Simulation summary

crystal & symmetry & case & theory & result & experiment \\
\hline
Co1 Pd1 Si4 & R-3m & - & r2SCAN meta-GGA & unit cell dimension a 3.842 Å; cell length c 39.62 Å; ρ_calc 5.464 g/cm3; mean NN distance 2.325 Å; minimum first-shell coordination distance d_min of Co 2.219 Å; maximum first-shell bond length around cobalt 2.356 Å & - \\
As1 Cd1 Cl1 Pb1 & P3m1 & 1.5 GPa & rev-vdW-DF2 & unit cell dimension a 3.515 Å; cell length c 19.49 Å; ρ_calc 6.849 g/cm3; mean NN distance 2.844 Å; minimum first-shell coordination distance d_min of Pb 2.850 Å; maximum first-shell bond length around lead 3.515 Å & - \\
Ga4 Se3 Te1 & P3m1 & (0001) plane strained biaxially by -3% & PBE+D3(BJ) & unit cell dimension a 3.738 Å; cell length c 16.36 Å; ρ_calc 5.398 g/cm3; mean NN distance 2.467 Å; minimum first-shell coordination distance d_min of Se 2.464 Å; maximum first-shell bond length around selenium 2.467 Å & - \\
Y2Zr3Al3 & Amm2 & -1% biaxial strain in the (010) plane & DFT (PBE) & unit cell dimension a 4.957 Å; length of lattice vector b 6.597 Å; cell length c 10.96 Å; ρ_calc 4.934 g/cm3; mean NN distance 2.939 Å; minimum first-shell coordination distance d_min of Al 2.799 Å & - \\
Sc3InAlN5 & Cm & +3.6% biaxial strain in the (100) plane & r2SCAN meta-GGA & unit cell dimension a 10.55 Å; length of lattice vector b 3.269 Å; cell length c 7.978 Å; ρ_calc 4.917 g/cm3; mean NN distance 2.156 Å; minimum first-shell coordination distance d_min of N 2.118 Å & - \\
Al1 Ga2 N3 & P3m1 & (11-20) plane strained biaxially by +1% & DFT (PBEsol) & unit cell dimension a 3.177 Å; cell length c 15.53 Å; ρ_calc 5.142 g/cm3; mean NN distance 1.927 Å; minimum first-shell coordination distance d_min of Ga 1.940 Å; maximum first-shell bond length around gallium 1.973 Å & - \\
marcasite-type iron diphosphide & Pnnm & (001) plane strained biaxially by +4.5% & DFT (PBEsol) & unit cell dimension a 5.144 Å; length of lattice vector b 5.836 Å; cell length c 2.637 Å; ρ_calc 4.941 g/cm3; mean NN distance 2.278 Å; minimum first-shell coordination distance d_min of Fe 2.278 Å & FeP2 (oP6, Pnnm): a = 4.99 Å (on the paper's own axes); unstrained FeP2 (Pnnm): density = 5.12 g/cm³ (X-ray) \\
Ti6CN5 & C2/m & +3% biaxial strain in the (001) plane & DFT (PBE) & unit cell dimension a 9.818 Å; length of lattice vector b 4.384 Å; cell length c 5.961 Å; ρ_calc 5.060 g/cm3; mean NN distance 2.115 Å; minimum first-shell coordination distance d_min of N 2.116 Å & - \\
Al1 Ga2 O6 Sc1 & Cm & - & DFT-LDA & unit cell dimension a 12.21 Å; length of lattice vector b 3.035 Å; cell length c 5.800 Å; ρ_calc 4.886 g/cm3; mean NN distance 1.852 Å; interaxial angle β in the conventional cell 103.6 degrees & - \\
Mo1 S5 Se1 W2 & - & isolated sheet, uniaxial strain of -0.5% parallel to the shortest primitive vector & DFT (PBEsol) & unit cell dimension a 5.452 Å; length of lattice vector b 9.503 Å; mean NN distance 2.405 Å; vertical distance between the top and bottom atoms 3.292 Å; minimum first-shell coordination distance d_min of S 2.389 Å; maximum first-shell bond length around sulfur 2.401 Å & - \\
Nb1 Ru4 Ta2 W1 & P4mm & 2 GPa & r2SCAN meta-GGA & unit cell dimension a 2.987 Å; cell length c 13.93 Å; ρ_calc 13.94 g/cm3; mean NN distance 2.693 Å; minimum first-shell coordination distance d_min of W 2.633 Å; maximum first-shell bond length around tungsten 2.987 Å & - \\
Ga3AlO6 & R3 & +2.4% uniaxial strain along [11-20] & DFT (PBEsol) & unit cell dimension a 4.947 Å; cell length c 13.28 Å; ρ_calc 5.789 g/cm3; mean NN distance 1.909 Å; minimum first-shell coordination distance d_min of O 1.878 Å; maximum first-shell bond length around oxygen 2.133 Å & - \\
Co1 Hf1 Ni1 Si2 & P4/nmm & - & DFT (PBEsol) & unit cell dimension a 3.699 Å; cell length c 9.569 Å; ρ_calc 8.937 g/cm3; mean NN distance 2.352 Å & - \\
CuAuSn & I4/mmm & -3% biaxial strain in the (110) plane & DFT (PBE) & unit cell dimension a 4.201 Å; cell length c 12.57 Å; ρ_calc 11.39 g/cm3; mean NN distance 2.684 Å; minimum first-shell coordination distance d_min of Cu 2.661 Å; maximum first-shell bond length around copper 3.077 Å & - \\
matlockite-type SrFCl & P4/nmm & - & DFT (PBEsol) & unit cell dimension a 4.092 Å; cell length c 6.916 Å; ρ_calc 4.075 g/cm3; mean NN distance 2.669 Å; minimum first-shell coordination distance d_min of F 2.477 Å; maximum first-shell bond length around fluorine 2.477 Å & a = 4.126, c = 6.958 Å (diffraction) \\
K3 Ni1 Sn4 & Pmmn & - & DFT (PBE) & unit cell dimension a 7.069 Å; length of lattice vector b 13.14 Å; cell length c 6.122 Å & - \\
Nb1 O8 Ti1 V2 & Cmm2 & -1% uniaxial strain parallel to [001] & DFT (PBEsol) & unit cell dimension a 6.520 Å; length of lattice vector b 6.577 Å; cell length c 5.790 Å; ρ_calc 4.958 g/cm3; mean NN distance 1.911 Å; minimum first-shell coordination distance d_min of Ti 1.927 Å & - \\
cubic Heusler Ni2MnGa & - & -1.5% uniaxial strain parallel to [111] & DFT (PBEsol) & unit cell dimension a 5.699 Å; ρ_calc 8.690 g/cm3; mean NN distance 2.436 Å; minimum first-shell coordination distance d_min of Ni 2.435 Å; maximum first-shell bond length around nickel 2.478 Å; average transverse strain 0.335 % & unstrained Ni2MnGa (L2_1 Heusler, Fm-3m): a = 5.83 Å; unstrained Ni2MnGa (cubic austenite, Fm-3m): density = 8.1 g/cm³ (single crystal, composition close to stoichiometric) \\
δ-AuSn & P63/mmc & - & DFT (PBE) & unit cell dimension a 4.414 Å; cell length c 5.659 Å; ρ_calc 10.98 g/cm3; mean NN distance 2.872 Å; minimum first-shell coordination distance d_min of Sn 2.915 Å; maximum first-shell bond length around tin 2.915 Å & a = 4.314, c = 5.512 Å (NiAs type), density = 11.833 g/cm³ (287.8 K, specific gravity of alloy at this composition) \\
Mo2 Nb1 S8 W1 & Pmm2 & - & r²SCAN+D3(BJ) & unit cell dimension a 3.210 Å; length of lattice vector b 12.20 Å; cell length c 5.569 Å; ρ_calc 5.519 g/cm3; mean NN distance 2.409 Å; minimum first-shell coordination distance d_min of S 2.399 Å & - \\
Cr11 O17 Rb1 & R3m & - & PBE+U & unit cell dimension a 5.982 Å; cell length c 36.61 Å & - \\
Co9 Nb1 Ta2 & P-3m1 & 5 GPa & r2SCAN meta-GGA & unit cell dimension a 5.063 Å; cell length c 6.201 Å; ρ_calc 11.89 g/cm3; mean NN distance 2.530 Å; minimum first-shell coordination distance d_min of Nb 2.530 Å; maximum first-shell bond length around niobium 2.531 Å & - \\
Mg1 O2 Zn1 & Pmma & (100) plane strained biaxially by -2% & PBE+D3(BJ) & unit cell dimension a 4.399 Å; length of lattice vector b 3.420 Å; cell length c 5.886 Å; ρ_calc 4.564 g/cm3; mean NN distance 1.960 Å; minimum first-shell coordination distance d_min of O 1.952 Å & - \\
Al3 Cu1 In2 O8 & Cm & (001) plane strained biaxially by +0.8% & DFT (PBE) & unit cell dimension a 17.23 Å; length of lattice vector b 3.295 Å; cell length c 5.697 Å; ρ_calc 5.181 g/cm3; mean NN distance 1.907 Å; minimum first-shell coordination distance d_min of Al 1.794 Å & - \\